In7GaAs4Bi4 (Pm, no. 6) was studied in PET-OMAD-S (machine-learned potential), where its heat of formation equals -0.03 eV atom⁻¹. Within GGA-PBEsol, Bi2O2Se (I4/mmm, no. 139) is found to have a mh* (harmonic average over directions) of 0.586 m_0 and a median optical excitation energy of 3.643 eV. Measurements on it find a hole mass of 0.3 m_e (single crystal, transverse, ARPES). Within LDA, In3AuPt2Y3 (P-62m, no. 189) is found to have a calculated energy gap of 0.00 eV. Within HSE06+D3(BJ), C10Br8N2 (P21/c, no. 14) (pressure: 3 GPa) is found to have a calculated energy gap of 3.21 eV. CoZr6Se2 (P-62m, no. 189) was studied in GGA-PBEsol, where its calculated energy gap equals 0.00 eV. Within GGA-PBEsol, CsGeSbI6 (P312, no. 149) is found to have a heat of formation of -0.80 eV atom⁻¹. Zn2Sb2O7 (C2/m, no. 12) (+2.4% axial strain along [001] at fixed cross-section) was studied in HSE (remark: doubtful), where its mh* (harmonic average over directions) equals 2.977 m_0. Zn2Sn2SeTe3 (P3m1, no. 156) was studied in r²SCAN, where its heat of formation equals -0.32 eV atom⁻¹. In7P4As3 (R3m) (R3m order with 29% unlike pairs) was studied in GGA-PBEsol, where its lowest zone-center optical phonon frequency (negative if imaginary) equals 26.42 cm-1. Within r2SCAN+D3(BJ), HgB2C8N8 (P-3m1, no. 164) (pressure: 1 GPa) is found to have an electron effective mass m* of 1.19 m_0. Sn2OF2 (P42/nmc, no. 137) was studied in GGA-PBEsol, where its electron effective mass m* equals 0.47 m_0. Mn2SbBi (R-3m, no. 166) (in the Sc2SbBi lattice) was studied in HSE, where its average DOS within approximately ±0.2 eV of the Fermi level equals 0.284 states/eV per atom, its spin polarization ratio near the Fermi energy equals 50.43 % and its maximum site-projected spin moment equals 4.545 Bohr magnetons.